## Sc5InN6 (P-3m1), neutral Li interstitial, 36-atom cell
GGA-PBEsol results
largest shift of a host atom: 0.255 Å

## K$_2$GeAs$_2$ (Ibam), neutral Ge-site vacancy, 30 atoms/cell
r2SCAN+D3(BJ) results
net spin moment of the cell: 4 μB
largest spin moment on one atom: 0.339 μB

## In3GaSe4 (Pm), sheet, 2 layers
revPBE+D3(BJ) results
hole mass (harmonic mean over directions): 2.201 m_e

## Hg2SSe (P3m1), (11-20) surface, 6.4 Å film
PBE+D3 results
remark: doubtful: it includes the strain energy of another functional's geometry
surface energy: 0.32 J/m²

## Nb4SiCN2 (I4/mmm)
GGA-PBE results
formation energy: -0.39 eV per atom

## CdI2-type MgCl$_2$, atomically thin sheet, 1L
PBE0 results
calculated band gap: 8.11 eV
measured: bulk MgCl2 (R-3m): band gap 7.5 eV (estimated from Cl K X-ray emission and absorption spectra)

## InSb, film, in (10$\bar{1}$0) orientation,, around 12 angstroms thick, outermost antimony swapped out for bismuth
r²SCAN results
ionization energy: 4.27 eV

## WPSb(010) surface (Cmc2$_1$), t$_{film}$ = 12.1 Å
LDA results
work function: 4.81 eV

## LaYCo$_2$O$_6$ (R32)
LDA results
density: 7.239 g/cm³
mean distance to the nearest neighbour: 1.967 Å
lattice constant a: 5.318 Å
lattice constant c: 12.41 Å
mean distance from La to its 9 nearest neighbours: 2.518 Å
mean distance from Y to its 9 nearest neighbours: 2.471 Å

## HfZr2N3 (P-3m1)
LDA results
density of states within about 0.4 eV of the Fermi level: 0.303 states/eV per atom

## FeRu$_3$ (Pm$\bar{3}$m)
GGA-PBEsol results
density: 11.77 g/cm³
mean distance to the nearest neighbour: 2.617 Å
lattice constant a: 3.700 Å
mean distance from Ru to its 12 nearest neighbours: 2.617 Å
mean distance from Fe to its 12 nearest neighbours: 2.617 Å

## ZrTiTeSe$_3$, atomically thin sheet
LDA results
work function: 5.38 eV